Computed values

At the revPBE+D3 level, orthorhombic I in Cmce shows a volume per atom of 38.6 Å³/atom. Measurements on I (Cmce) find a volume of 41.15 Å³/atom (100 K, diffraction).
At the r2SCAN+D4 level, olivine Tm₂ZnS₄ shows a volume per atom of 22.8 Å³/atom. Experimentally, it has a volume of 23.21 Å³/atom (diffraction).
At the r2SCAN+D4 level, diamond cubic Si in Fd-3m shows a volume per atom of 20.0 Å³/atom. In experiments on it, the volume is 20.02 Å³/atom (diffraction).
According to r²SCAN, SrGe₂ in P-3m1 has a volume per atom of 25.4 Å³/atom. Measurements on it find a volume of 25.11 Å³/atom (diffraction).
At the PBEsol level, Tl₂SnS₃ in C2/m shows a volume per atom of 26.7 Å³/atom. In the lab, Tl2SnS3 (C2/m) shows a volume of 27.15 Å³/atom (diffraction).
According to r2SCAN+rVV10, A15 Cr₃Ir has a volume per atom of 12.9 Å³/atom. In experiments on it, the volume is 12.85 Å³/atom (diffraction).
According to vdW-DF-cx, alpha-BiB₃O₆ has a volume per atom of 11.0 Å³/atom. Experimentally, BiB3O6 (C2) has a volume of 11.13 Å³/atom (diffraction).
According to MACE-MPA-0 (a learned potential that was trained on PBE), at its own relaxed structure and not DFT's, CsCl-type ScCu has a volume per atom of 17.3 Å³/atom. As measured, ScCu (Pm-3m) has a volume of 17.26 Å³/atom (diffraction).
At the optB86b-vdW level, ordoñezite (ZnSb₂O₆) shows a volume per atom of 11.6 Å³/atom. Experiment gives it a volume of 11.19 Å³/atom (diffraction).
According to r2SCAN0, Ag₂Nb(S₂)(P₂S₆) in Pnma has a volume per atom of 21.5 Å³/atom. When it is measured, the volume is 20.92 Å³/atom (diffraction).
At the MACE-MPA-0 (a learned potential that was trained on PBE), at its own relaxed structure and not DFT's level, L12 FePd3 in Pm-3m shows a volume per atom of 14.8 Å³/atom.
At the optB88-vdW level, CsGdZnTe₃ in Cmcm shows a volume per atom of 36.5 Å³/atom. As measured, it has a volume of 35.98 Å³/atom (153 K, diffraction).
According to vdW-DF3-opt2, alpha-MnMoO4 in C2/m has a volume per atom of 13.9 Å³/atom. When MnMoO4 (C2/m) is measured, the volume is 14.23 Å³/atom (diffraction).
According to r2SCAN0, Mn₃B₄ in Immm has a volume per atom of 9.8 Å³/atom. In experiments on it, the volume is 8.24 Å³/atom (diffraction).
According to r2SCAN+D4, GdCd₄O(BO₃)₃ in Cm has a volume per atom of 11.9 Å³/atom. Experiment gives it a volume of 12.04 Å³/atom (293 K, diffraction).
According to B3LYP, SmNbO4 in C2/c has a volume per atom of 13.5 Å³/atom.
According to revTPSS, Er₂CdS₄ spinel has a volume per atom of 24.9 Å³/atom. In experiments on Er2CdS4 (Fd-3m), the volume is 24.42 Å³/atom (diffraction).
At the r2SCAN+rVV10 level, YbTe in Fm-3m shows a volume per atom of 30.2 Å³/atom. When it is measured, the volume is 32.25 Å³/atom (diffraction).
At the BLYP level, wurtz-stannite AgCd₂GaS₄ shows a volume per atom of 25.6 Å³/atom. Experiment gives it a volume of 23.30 Å³/atom (293 K, diffraction).
At the PET-OMat (a learned potential that was trained on PBE), at its own relaxed structure and not DFT's level, B11 TiAu shows a volume per atom of 17.1 Å³/atom. In the lab, TiAu (Pm-3m) shows a volume of 17.23 Å³/atom (diffraction).
At the BEEF-vdW level, CaZnOS in P6₃mc shows a volume per atom of 18.0 Å³/atom.
At the vdW-DF2 level, orthorhombic LiInS₂ shows a volume per atom of 24.4 Å³/atom. As measured, LiInS2 (Pna21) has a volume of 22.43 Å³/atom (diffraction).
According to HSE06, alpha-Fe has a volume per atom of 12.3 Å³/atom. When Fe (Im-3m) is measured, the volume is 11.76 Å³/atom (298 K, diffraction).
At the r2SCANh level, CeN in Fm-3m shows a volume per atom of 17.1 Å³/atom. Measurements on it find a volume of 15.73 Å³/atom (diffraction).